Calculated properties

## titanium dioxide (TiO2) in P3121, trigonal
r2SCAN meta-GGA results
V/N: 19.7 A^3/atom
observed: TiO2 (P42/mnm): volume 10.38 Å³/atom (diffraction)